DFT results

## strontium zinc oxide (space group P3_121)
BEEF-vdW results
bulk modulus: 88 GPa

## C3N6Sc2 (space group R-3c)
SevenNet-l3i5 (machine-learned potential) results
E_f: -0.82 eV per atom

## MgCdTeS (space group Pm), +5.4% shear strain between [001] and [010]
r2SCAN meta-GGA results
calculated band-gap energy: 1.49 eV

## Ti2Pt2GeSi (space group R3m), -1% biaxial strain in the (0001) plane
MACE-MPA-0 (machine-learned potential) results
atomic volume: 17.4 Å³/atom

## IrPt (space group Pmma), on the lattice of CoPt
r2SCAN meta-GGA results
remark: doubtful
Fermi-surface average of v_F: 3.398 10⁵ m/s

## Hg2MgTe6Zn3 (space group P3m1)
r2SCAN meta-GGA results
remark: without LO-TO splitting
highest-frequency Γ mode without LO–TO splitting: 275 1/cm

## Ca2SCl2 (space group R-3m)
DFT-LDA results
calculated smallest valence-to-conduction band gap at the same k-point: 3.992 eV

## In3NaP2Se2 (space group P-4m2)
HSE06 hybrid DFT results
atomic volume: 28.2 Å³/atom

## VWRh6 (space group P4/mmm)
PET-MAD-S 1.6 (machine-learned potential) results
polycrystalline shear modulus in the Voigt-Reuss-Hill approximation: 143.3 GPa
VRH-averaged elastic modulus E: 360.6 GPa
elastic stiffness constant C11: 460.6 GPa
elastic stiffness constant C12: 112.9 GPa
elastic stiffness constant C13: 176.5 GPa
elastic stiffness constant C33: 388.3 GPa

## Ge6S2Se3Te (space group C2/m)
GGA-PBEsol results
volumetric mass density: 5.516 g/cm^3
mean distance to the closest neighbouring atom: 2.666 angstrom
unit-cell parameter a: 17.15 angstrom
cell length b: 3.918 angstrom
unit-cell edge length c: 7.948 angstrom
β angle of the conventional unit cell: 103.0 degrees

## chromium disilicide (space group Fddd), biaxially strained by +3% in the (001) plane
r2SCAN meta-GGA results
remark: without LO-TO splitting
highest-frequency Γ mode without LO–TO splitting: 510 1/cm
experimental value: CrSi2 (P6222): highest zone-centre phonon 456 cm⁻¹ (the highest Raman-active mode, at 295 K, by Raman spectroscopy, on a single crystal)

## Ag2Cu3Pt (space group P2/m)
GGA-PBEsol results
E_f: 0.01 eV per atom

## CdCuMgSe4Zn (space group I-4)
HISS results
atomic volume: 24.3 Å³/atom

## Cd2Hg3S6Zn (space group Cm)
GGA-PBEsol results
remark: doubtful: the gap is so narrow that the bands may be inverted
hole effective mass (harmonic mean over directions): 0.128 m_0

## ordered MgS0.2Se0.8 (space group Immm)
r2SCAN meta-GGA results
distance from sulfur to the furthest atom in its first coordination sphere: 2.707 angstrom

## Cd2MgSeTe2 (space group P3m1)
GGA-PBEsol results
electron effective mass m*: 0.08 m_0

## CrRbS2 (space group R3m), biaxially strained by -2% in the (10-10) plane
HSE06 hybrid DFT results
atomic volume: 21.0 Å³/atom

## Ca3CoO6 (space group C2/m)
r2SCAN meta-GGA results
atomic volume: 12.1 Å³/atom

## LaPd2Zr (space group P4/mmm)
HSE06 hybrid DFT results
remark: doubtful
Fermi-surface average of v_F: 5.041 10⁵ m/s

## MgMnCo2 (space group P4/mmm), -2.25% biaxial strain in the (001) plane, other dimensions held
r2SCAN meta-GGA results
density of states within about 0.2 eV of the Fermi energy: 0.749 states/eV per atom
Fermi-surface average of v_F: 2.602 10⁵ m/s
spin polarisation near the Fermi level: 7.24 %
largest atomic spin magnetic moment: 2.473 μ_B
strain energy per atom: 12.92 meV atom⁻¹
average in-plane normal stress (+ tensile, − compressive): -7.804 GPa

## TiRhCuGa (space group F-43m), +1.2% biaxial strain in the (111) plane
r2SCAN meta-GGA results
remark: without LO-TO splitting
highest-frequency Γ mode without LO–TO splitting: 241 1/cm

## famatinite-type AsCu3Se4
PET-MAD-S 1.6 (machine-learned potential) results
atomic volume: 21.4 Å³/atom

## GePdTe (space group Pmn2_1)
GGA-PBEsol results
remark: without LO-TO splitting
highest-frequency Γ mode without LO–TO splitting: 224 1/cm

## ordered ScGa0.5Al0.5 (space group Pmma)
BEEF-vdW results
density of states within about 0.2 eV of the Fermi energy: 0.456 states/eV per atom